crystal, space group, system, experiment, theory, remark, result
cuprostibite (dicopper antimonide), -, -, "band gap 0 eV (a metal, no gap)", r²SCAN, -, calculated bandgap 0.00 eV
Sn3Pb3S2Se4, No. 164, -, -, r²SCAN, -, lowest zone-center optical phonon frequency (negative if imaginary) -38.47 1/cm
YCo3B2, P6/mmm, at 5 GPa, YCo3B2 (P6/mmm) at ambient pressure: volume 11.01 Å³/atom (diffraction), HSE, -, V/N 10.3 A^3/atom
SnGeSi, No. 156, -, -, HSE, without LO-TO splitting, highest-frequency Γ mode without LO–TO splitting 464 1/cm
calcium vanadium zinc fluoride (CaVZnF6), No. 149, -, -, r²SCAN, -, lowest zone-center optical phonon frequency (negative if imaginary) 116.3 1/cm
VWSe2Te2, P-6m2, -, -, vdW-DF-cx, -, D(E) averaged from about 0.2 eV below to about 0.2 eV above E_F 0.337 states/eV per atom; spin polarization P close to the Fermi level -0.60 %; maximum site-projected spin moment 0.826 μ_B
MgSnPBi, I212121, -, -, r²SCAN, -, bulk modulus B 45 GPa
Al4Ca2SeS7, No. 6, -, -, GGA-PBEsol, -, ε(0) 10.6
intermetallic Ti2Pt, No. 139, -, -, r²SCAN, without LO-TO splitting, highest-frequency Γ mode without LO–TO splitting 330 1/cm
intermetallic MoNi2Cu, No. 123, -, -, WC, -, formation energy per atom -0.02 eV per atom
tantalum vanadium iridium oxide (TaVIr2O8), No. 71, -, -, r²SCAN, -, unit cell dimension a 6.185 Å; lattice parameter b 6.446 Å; c 6.502 Å; crystal density 9.536 g/cm^3; mean nearest-neighbour distance 1.971 Å; shortest bond length from Ir to its first coordination sphere 1.994 Å
lanthanum scandium oxide (LaScO3), No. 148, -, -, GGA-PBEsol, -, lowest zone-center optical phonon frequency (negative if imaginary) 127.8 1/cm